Q: What does HSE give for TbCl₂F in C2/c, monoclinic (remark: 4f levels left out)?
A: The computed minimum direct energy gap is 6.30 eV.

Q: What does HSE give for Cs₂CuCmBr₆ in Fm-3m, cubic?
A: The computed minimum direct energy gap is 4.05 eV and the computed band gap including spin-orbit coupling is 3.51 eV.

Q: What does r2SCAN+rVV10 give for NaLiThBr6 in P-31c?
A: The computed minimum direct energy gap is 4.40 eV and the computed band gap including spin-orbit coupling is 4.25 eV.

Task: estimate the HSE result for RbCeGeS₄ in P2₁/m, monoclinic.
Answer: computed minimum direct energy gap 3.38 eV

Task: estimate the HSE result for NbS₂BrCl in P-1, triclinic.
Answer: computed minimum direct energy gap 2.43 eV and computed band gap including spin-orbit coupling 2.42 eV

Task: estimate the HSE result for Y₂Mo₃O₁₂ in Pba2, orthorhombic.
Answer: computed minimum direct energy gap 5.05 eV and computed band gap including spin-orbit coupling 5.03 eV
Experiment gives Y2Mo3O12 (phase not stated) an optical gap of 4.1 eV (undoped, sol-gel sample, absorbs water, optical absorption).

Task: estimate the HSE result for Sr2TbPaS6 in P21/c (remark: 4f levels left out).
Answer: computed minimum direct energy gap 3.20 eV, computed band gap including spin-orbit coupling 2.96 eV and computed min. direct gap (incl. SOC) 2.96 eV

Task: estimate the HSE result for RbAc₂PaS₆ in R3, rhombohedral.
Answer: computed minimum direct energy gap 3.37 eV, computed band gap including spin-orbit coupling 3.12 eV and computed min. direct gap (incl. SOC) 3.12 eV

Task: estimate the HSE result for Am₂AtBr₃ in P6₃mc, hexagonal.
Answer: computed minimum direct energy gap 1.88 eV

Task: estimate the HSE result for CeZr₂MoO₈ in Cmmm, orthorhombic.
Answer: computed minimum direct energy gap 1.69 eV

Q: What does r²SCAN give for K₂(PF₆)F₂ in C2/m, monoclinic?
A: The computed minimum direct energy gap is 2.40 eV.

Q: What does HSE give for RbGaH₂ in Pnma, orthorhombic?
A: The computed minimum direct energy gap is 2.20 eV and the computed band gap including spin-orbit coupling is 2.11 eV.

Task: estimate the HSE result for KAg₂MnBr₆ in P1, triclinic.
Answer: computed minimum direct energy gap 0.41 eV

Task: estimate the HSE result for C16H13N3O2 in P-1.
Answer: computed minimum direct energy gap 2.82 eV and computed band gap including spin-orbit coupling 2.80 eV

Q: What does HSE give for PbAl₄O₇ in Pmn2₁, orthorhombic?
A: The computed minimum direct energy gap is 5.69 eV, the computed band gap including spin-orbit coupling is 4.79 eV and the computed min. direct gap (incl. SOC) is 5.27 eV.

Task: estimate the HSE result for NaFe₂Mo₃O₁₂ in P-1, triclinic.
Answer: computed minimum direct energy gap 1.15 eV

Task: estimate the HSE result for Rb₄P₂Se₆·4H₂O in Pnnm, orthorhombic.
Answer: computed minimum direct energy gap 2.47 eV and computed band gap including spin-orbit coupling 2.46 eV

Task: estimate the HSE result for La₂(SeO₄)₃ in R-3c, rhombohedral.
Answer: computed minimum direct energy gap 6.52 eV and computed band gap including spin-orbit coupling 6.51 eV

Task: estimate the r²SCAN result for T1-phase NaNbO₃.
Answer: computed minimum direct energy gap 2.26 eV
Experimentally, NaNbO3 (Pbcm) has a smallest direct gap of 4.45 eV (295 K, spectroscopic ellipsometry).

Task: estimate the r2SCAN+rVV10 result for K₅AuO₂Se in P4/mmm, tetragonal.
Answer: computed minimum direct energy gap 1.60 eV and computed band gap including spin-orbit coupling 1.36 eV

Q: What does HSE give for CsTl₃Se₂ in C2/m, monoclinic?
A: The computed minimum direct energy gap is 1.61 eV, the computed band gap including spin-orbit coupling is 0.97 eV and the computed min. direct gap (incl. SOC) is 1.47 eV.

Q: What does HSE give for Rb₃SbSe₃ in P2₁3, cubic?
A: The computed minimum direct energy gap is 3.17 eV, the computed band gap including spin-orbit coupling is 3.04 eV and the computed min. direct gap (incl. SOC) is 3.06 eV.

Task: estimate the HSE result for CsNaNbBr₆ in P-31c, trigonal.
Answer: computed minimum direct energy gap 1.45 eV

Task: estimate the HSE result for Li₃USn₂Se₆ in C2/m, monoclinic.
Answer: computed minimum direct energy gap 1.20 eV

Task: estimate the HSE result for Cs2KInBi2 in Ibam.
Answer: computed minimum direct energy gap 0.90 eV, computed band gap including spin-orbit coupling 0.29 eV and computed min. direct gap (incl. SOC) 0.37 eV

Task: estimate the HSE result for Ca₃Sc₂Ge₃O₁₂ in Ia-3d, cubic.
Answer: computed minimum direct energy gap 5.54 eV and computed band gap including spin-orbit coupling 5.50 eV

Q: What does HSE give for C₆H₆IKO₄S in P2₁/c, monoclinic?
A: The computed minimum direct energy gap is 4.68 eV, the computed band gap including spin-orbit coupling is 4.56 eV and the computed min. direct gap (incl. SOC) is 4.58 eV.

Task: estimate the HSE result for CsSbSe₂ in P2₁/c, monoclinic.
Answer: computed minimum direct energy gap 2.19 eV, computed band gap including spin-orbit coupling 1.89 eV and computed min. direct gap (incl. SOC) 2.16 eV

Task: estimate the HSE result for Fr₃Sb₂Br₉ in P-3m1, trigonal.
Answer: computed minimum direct energy gap 2.42 eV, computed band gap including spin-orbit coupling 2.27 eV and computed min. direct gap (incl. SOC) 2.31 eV

Task: estimate the HSE result for TlCu(BF4)2 in R-3.
Answer: computed minimum direct energy gap 3.77 eV, computed band gap including spin-orbit coupling 3.51 eV and computed min. direct gap (incl. SOC) 3.51 eV

Task: estimate the r²SCAN result for BaSr₂F₇ in C2/m, monoclinic.
Answer: computed minimum direct energy gap 1.68 eV

Q: What does r²SCAN give for FeU₂S₅ in C2/c, monoclinic?
A: The computed minimum direct energy gap is 0.67 eV and the computed band gap including spin-orbit coupling is 0.49 eV.